[GGA-PBEsol] cubic perovskite HfPbO₃, started as Pmmm: volume = 13.9 Å³/atom [experiment: HfPbO3 (Pbam): volume 13.97 Å³/atom (diffraction)]